1. Cu1 Mg1 Pd2 (space group P4/mmm): HSE06 hybrid DFT average vF 10.98 10⁵ m/s, VRH shear modulus G 54.06 GPa, Hill-averaged Young's modulus 141.4 GPa, elastic constant C11 210.8 GPa, elastic constant C12 55.90 GPa, elastic constant C13 102.6 GPa
2. Mo1 S4 Te1 (space group P2/m): r2SCAN+rVV10 (remark: without LO-TO splitting) maximum zone-center phonon frequency (no LO-TO splitting) 317 cm-1
3. Au1 K1 Se2 (space group P4/mbm), -3% biaxial strain parallel to (100): HISS calculated band gap Eg 2.1 eV
4. H1 In1 O2 (space group R3m): RPA@r2SCAN formation energy from the elements -1.5 eV/atom
5. C1 In1 Ni1 Rh2 (space group P4/mmm): vdW-DF-cx calculated band gap Eg 0.0 eV
6. Co1 Ga1 Ru1 Ti1 (space group F-43m), external pressure of 8 GPa: SevenNet-0 (machine-learned potential) volume per atom 13 Å³/atom
7. Y6BiO12 (space group R-3), -1.5% biaxial strain in the (11-20) plane: vdW-DF2 calculated band gap Eg 0.0 eV
8. CaYSe2 (space group P4/mmm): DFT-LDA formation energy from the elements -2.0 eV/atom
9. Al2 Co5 La1 (space group I4/mmm): r2SCAN meta-GGA formation energy from the elements 0.0 eV/atom
10. Ag1 Cu1 (space group R-3m): HSE06 hybrid DFT formation energy from the elements 0.1 eV/atom
11. Ge1 Si2 (space group I4₁/amd): r2SCAN meta-GGA volume per atom 21 Å³/atom
12. Al3 Ir1 (space group P-3m1): HSE06 hybrid DFT near-Fermi-level density of states (DOS, window half-width ≈ 0.2 eV) 0.359 states/eV per atom
13. BaNiZnF6 (space group P312): HSE06 hybrid DFT volume per atom 16 Å³/atom
14. C4 Ge1 Si3 (space group P-4m2), uniaxially strained by +1.5% along [001]: r2SCAN meta-GGA energy relative to the unstrained structure 2.482 meV/atom, uniaxial stress σ (positive in tension) 5.008 GPa
15. Co2 Ir1 Zn1 (space group P4/mmm): DFT (PBEsol) elastic constant C12 201.3 GPa, elastic constant C13 184.3 GPa, elastic constant C33 260.1 GPa, elastic constant C44 96.51 GPa, maximum local spin moment 1.648 Bohr magnetons, Poisson's ratio (Hill) 0.354
16. Br4 Cl3 I1 (space group Imm2): PET-OMAD-S+D3(BJ) (machine-learned potential) VRH shear modulus G 6.62 GPa, Hill-averaged Young's modulus 16.99 GPa, Γ-point frequency of the computational cell's topmost phonon branch 279.0 cm-1, excess enthalpy over a mechanical mixture of Cmcm BrCl and Cmcm BrI -14.17 meV/atom, Poisson's ratio (Hill) 0.283
17. Co5 Mo2 Pt1 (space group Amm2): r2SCAN meta-GGA net magnetic moment μ 0.5 μ_B/atom
18. Sr2LuAsO6 (space group C2/m): HSE06 hybrid DFT calculated band gap Eg 5.6 eV
19. Hf3Ru2Pt (space group P4/mmm): DFT (PBEsol) calculated band gap Eg 0.0 eV
20. Mg2 Pd1 Zr1 (space group P4/mmm): DFT (PBEsol) (remark: doubtful) average vF 3.279 10⁵ m/s
21. wurtzite BeO (space group P63mc), +1% uniaxial strain along [1-100]: r2SCAN meta-GGA cell parameter a 2.709 Å, lattice parameter c 4.364 Å, mass per unit volume 3.013 g/cm^3, ⟨dNN⟩ 1.645 Å, smallest first-neighbour distance of beryllium 1.645 Å, longest Be–X distance (X = first-shell neighbor) 1.652 Å; vs experiment: unstrained BeO (alpha, hexagonal, P63mc): density = 3 g/cm³; unstrained BeO (hexagonal, P63mc): a = 2.7, c = 4.384 Å
22. LiC2N2Br (space group C2/m): DFT (PBEsol) vt (polycrystal) 2.267 km s⁻¹, Debye temperature (elastic) 296.6 K
23. S (space group P3₂21), sheared by +3.6% between the [1-100] and [11-20] axes: PBEsol0 calculated band gap Eg 4.0 eV; vs experiment: unstrained S (native sulfur, Fddd): band gap = 2.6 eV (approximate)
24. Cu2 Mn1 S3 Si1 Te1 (space group Cm): DFT-LDA (remark: not the ground state) formation energy from the elements -0.4 eV/atom
25. B4 Co4 Mn1 Ni3 (space group Amm2): r2SCAN meta-GGA average distance from Mn to its 15 nearest neighbors 2.484 Å
26. O2 S1 Sc2 (space group P-3m1), uniaxially strained by -3% along [0001]: G0W0+BSE ground-state direct-exciton binding energy 0.294 eV, 589 nm refractive index with excitonic contributions included 2.374
27. Nb1 W4 Zr1 (space group F-43m): HSE06 hybrid DFT near-Fermi-level density of states (DOS, window half-width ≈ 0.2 eV) 0.370 states/eV per atom
28. AgCuSi (space group P-6m2): HSE06 hybrid DFT elastic constant C13 71.31 GPa, elastic constant C33 143.0 GPa, elastic constant C44 2.40 GPa, Poisson's ratio (Hill) 0.427
29. monteponite (CdO), -1.2% biaxial strain parallel to (001): HSE06 hybrid DFT volume per atom 13 Å³/atom; vs experiment: unstrained CdO (Fm-3m): volume = 12.95 Å³/atom (diffraction)
30. Cu4 Ge1 Mg2 S8 Si1 (space group Pm): DFT (PBEsol) CBM effective mass 0.25 m₀
31. At5 Cs2 Li3 (space group C2/m), +1.2% biaxial strain parallel to (100): DFT (PBEsol) calculated minimum direct energy gap 2.774 eV
32. BaZnGe (space group P63/mmc): r2SCAN meta-GGA (remark: without LO-TO splitting) maximum zone-center phonon frequency (no LO-TO splitting) 190 cm-1